Calculated properties

crystal, space group, functional, volume [Å3/atom], experiment
tetragonal InRh₅EuAs₂, #123, DFT (r2SCAN), 16.8, -
orthorhombic BeRbP, #64, r²SCAN+rVV10, 23.6, -
monoclinic La₄O₄SeS, #13, DFT (PBE), 20.4, -
Ta8TeBr, Amm2, r²SCAN+rVV10, 20.1, -
tetragonal MgSO₄, #82, DFT (r2SCAN), 17.1, "MgSO4 (Pnma): volume 11.35 Å³/atom (293 K, diffraction)"
tetragonal InLiI₂, #140, hybrid DFT (HSE06), 33.5, -
trigonal CaO₂H₂, #164, r²SCAN+D3, 10.5, "volume 10.84 Å³/atom (83 K, diffraction)"
orthorhombic MnTbSi₂, #63, DFT (PBE), 16.9, -
monoclinic BiO₅P, #15, DFT (r2SCAN), 13.7, -
orthorhombic ScRbF₄, #36, r²SCAN+rVV10, 16.8, -
monoclinic AuLi₂F₅, #14, DFT (r2SCAN), 11.6, -
monoclinic HgNa₄O₃, #12, DFT (r2SCAN), 16.5, -
wurtzite CuI, -, r²SCAN+D3, 26.7, volume 28.51 Å³/atom (diffraction)
cubic FeCs₂Br₆, #225, DFT (PBE), 36.2, -
CaLa2NiO6, P21/c, DFT (PBE), 13.1, -
Cs2CuInBr6, I4/mmm, HSEsol, 31.4, -
monoclinic Be₃B₁₁C₂, #8, DFT (r2SCAN), 7.2, -
orthorhombic Ni₂Sr₂GeP, #62, r²SCAN+rVV10, 21.4, -
Cs2TlGaH6, Fm-3m, DFT (r2SCAN), 17.0, -
tetragonal PbTl₄Te₃, #140, DFT (r2SCAN), 33.4, volume 31.96 Å³/atom (diffraction)
monoclinic MoLiF₄, #14, r²SCAN+U, 12.0, -
monoclinic Al₂ZnTe₄, #12, r²SCAN+rVV10, 31.6, -
scheelite-type VErO₄, -, DFT (PBE), 11.8, VErO4 (I41/amd): volume 13.17 Å³/atom (diffraction)
cubic Rh₃Fe₅, #229, DFT (PBE), 13.2, -
trigonal Al₂Sc₃Li, #164, DFT (PBE), 19.9, -
triclinic ReRbNCl₅, #2, r²SCAN+rVV10, 24.6, -
α-NiS, P63/mmc, DFT (r2SCAN), 14.0, "volume 13.71 Å³/atom (300 K, diffraction)"
tetragonal IrZrHf, #139, DFT (r2SCAN), 20.7, -
Ca2La3Mn3O12, P1, r²SCAN+U, 12.2, -
orthorhombic GeSe, -, r²SCAN+rVV10, 23.7, volume 22.91 Å³/atom (diffraction)
tetragonal Pd₂GeS₄, #129, r²SCAN+rVV10, 21.9, -
Ag2SnSeS2, Cc, DFT (PBE), 26.1, -